Computed values

Formula	Space group	System	Functional	Remark	Calculated E_g [eV]	expt.
GeSc2Te4	I-4m2	(100) facet, 5.8 Å thick film	HSE06	-	1.3	-
aluminum	-	film with its surfaces parallel to the (111) planes, approximately 12 Å thick, with Sb on the outermost Al sites	PBE	-	0.0	-
orthorhombic KCNS	-	(010) facet, 16.4 Å thick film	PBE	-	4.2	-
Ge2SiC	Pmn2_1	-	LAK	-	0.0	-
aluminum phosphate	P2_1	-	vdW-DF-cx	-	5.4	AlPO4 (phase not stated): optical gap 8.1 eV
Ti3Pt3Ge2Si	P3m1	(11-20) facet, 8.4 Å thick film	PBE	doubtful: the gap is so narrow that the bands may be crossed or inverted	0.0	-
Hg2SeTe	P3m1	(11-20) facet, 9.1 Å thick film	HSE06	-	1.3	-
In2Te5	I4/m	-	PBEsol	-	0.7	-
MoSSe	P3m1	2D form, 1 ML	PBE+D3(BJ)	-	1.7	MoSSe (P3m1): band gap 1.96 eV (film, 1 layer, 13 K, scanning tunnelling spectroscopy)
LiBiCl2Br2	Cmmm	2D form, 1 ML	PBE0@PBE	-	4.6	-
SrCaOsH6	F-43m	(110) facet, 5.2 Å thick film	PW91	-	2.0	-
TaW3Ge4Si4	Cm	-	LDA	-	0.0	-
BiSbI6	R3	2D form, 1 ML	HSE06@PBE	-	2.9	-
2H-WSSe	P63mc	sheet, 3 layers	revTPSS	-	0.4	WSSe (P3m1): optical gap 1.9 eV (film, 1 layer, 0 K, photoluminescence)
Na3BiO4	P2/c	-	HSE06	-	2.3	band gap 2.61 eV (monoclinic, powder)
wurtzite cadmium sulfide	-	(10-10) facet, 7.1 Å thick film	r2SCAN	-	2.0	bulk CdS (greenockite, P63mc): band gap 2.4 eV
AlB5N5As	P1	-	HSE06	-	0.0	-
CuPt-ordered In2AsSb	-	(11-20) facet, 6.7 Å thick film	PBE	-	0.5	InAs0.50Sb0.50 (alloy, zinc blende, F-43m): band gap 0.11 eV (film, 5 K, magneto-infrared transmission)
WAl4	I4/m	(110) surface, 9.3 Å film	PBE	-	0.0	-
Ge2BiSbTe5	Cm	-	PBEsol	doubtful: the gap is so narrow that the bands may be crossed or inverted	0.1	-
aluminum antimonide	-	-	HSE06@PBE	-	1.8	band gap 1.6 eV
rutile titanium dioxide	P4_2/mnm	-	PBE+U	-	2.3	band gap 3.0 eV (rutile, direct)
sinoite (disilicon dinitride oxide)	-	(010) facet, 11.1 Å thick film	PBEsol	-	3.3	-
monoclinic gallium oxide	-	-	HSE06@PBE	-	4.0	band gap 4.6 eV (β)